According to r2SCAN+D3(BJ), TaMo3S5Te3 (P3m1) has a formation energy of -0.78 eV per atom.

At the GGA-PBEsol level, GdNiAl4Ge2 (R-3m) shows a net magnetic moment of 0.87 μB per atom. In experiments on it, the saturation moment per atom is 0.8375 μB (single crystal, in a saturating field, 1.8 K, magnetisation at 7 T).

According to SevenNet-0 (machine-learned potential), Li3AgF6 (R3) has an elastic constant C44 of 12.78 GPa, a Poisson's ratio (Hill average) of 0.358, a longitudinal speed of sound in a polycrystal of 4.446 km/s, a transverse speed of sound in a polycrystal of 2.091 km/s and an elastic Debye temperature of 313.4 K.

At the HSE06 level, cubic perovskite SrFeO3 ((001) plane strained biaxially by +1%) shows a net magnetic moment of 0.80 μB per atom. Experimentally, unstrained SrFeO3 (Pm-3m) has a saturation moment per atom of 0.7 μB (in a saturating field, 4 K, pulsed-field magnetization along [111]).